1. KCuMoN2 [P-4m2]: SCAN N(E) within ~0.2 eV of E<sub>F</sub> 0.531 states/eV per atom
2. Ru2 Ta1 Ti1 [Fm-3m, No. 225], at 12 GPa: revPBE (remark: without LO-TO splitting) highest Γ-point phonon frequency 235 cm-1
3. ScInN2 [P4/nmm]: PBE Θ<sub>D</sub> (elastic) 601.4 K
4. Se1 Te1 Zr1, freestanding sheet: HSE06 theoretical bandgap 1.06 eV
5. Co1 Rh1 [P-3m1, No. 164], under uniaxial strain of -0.5% in the [11-20] direction: PBE unit cell dimension a 2.653 Å, c-axis lattice parameter 8.398 Å, D<sub>calc</sub> 10.53 g cm⁻³, ⟨d<sub>NN</sub>⟩ 2.522 Å, shortest bond length from Rh to its first coordination sphere 2.587 Å, distance from rhodium to the furthest atom in its first coordination sphere 2.763 Å
6. Ga1 Te1, freestanding sheet, biaxial in-plane strain ε = -0.5%: PBE0@PBE EA 2.83 eV
7. zinc-blende InSb [F-43m]: optB86b-vdW volume 35.6 Å^3/atom [lab value: volume = 33.98 Å³/atom (diffraction)]
8. Al1 Ga2 In3 N6 [Cm, No. 8], under uniaxial strain of -1% in the [001] direction: LDA average electron effective mass 0.09 m_e
9. V2WHf2C5 [R-3m]: WC N(E) within ~0.2 eV of E<sub>F</sub> 0.324 states/eV per atom
10. Mg2SnSiO6 [Cc]: PBEsol Sn-site bond length averaged over the 4 nearest neighbours 1.958 Å
11. Mo1 Nb2 V2 W1 [C2/m, No. 12]: SevenNet-0 (machine-learned potential) B<sub>0</sub> 195 GPa
12. Ca1 Eu1 O6 Ti2 [I-42m, No. 121]: MACE-MPA-0 (machine-learned potential) lowest Γ-point phonon frequency excluding acoustic modes (imaginary reported as negative) -96.93 cm-1
13. 3R-WS<sub>2</sub> [R3m, No. 160], (0001)-plane biaxial strain: -2.4%: HSE06@PBE theoretical lowest direct bandgap 2.894 eV [lab value: unstrained WS2 (3R, R3m): smallest direct gap = 2.06 eV (77 K, A exciton transition energy, exciton binding not added)]
14. orthorhombic perovskite BaTiO<sub>3</sub>, under uniaxial strain of +2% in the [010] direction: PBE unit cell dimension a 3.945 Å, unit cell dimension b 5.924 Å, c-axis lattice parameter 5.900 Å, D<sub>calc</sub> 5.617 g cm⁻³, ⟨d<sub>NN</sub>⟩ 2.059 Å, shortest bond length from Ba to its first coordination sphere 2.777 Å [lab value: BaTiO3 (Amm2): a = 3.986, b = 5.674, c = 5.69 Å (diffraction, on the paper's own axes); unstrained BaTiO3 (P4mm): density = 6.02 g/cm³ (300 K)]
15. InYAl4N6 [P3m1]: PET-MAD-S 1.6 (machine-learned potential) E<sub>form</sub> -1.24 eV per atom
16. Ga4 K4 S1 Se7 [P3m1, No. 156]: PBE+D3(BJ) N(E) within ~0.4 eV of E<sub>F</sub> 0.900 states/eV per atom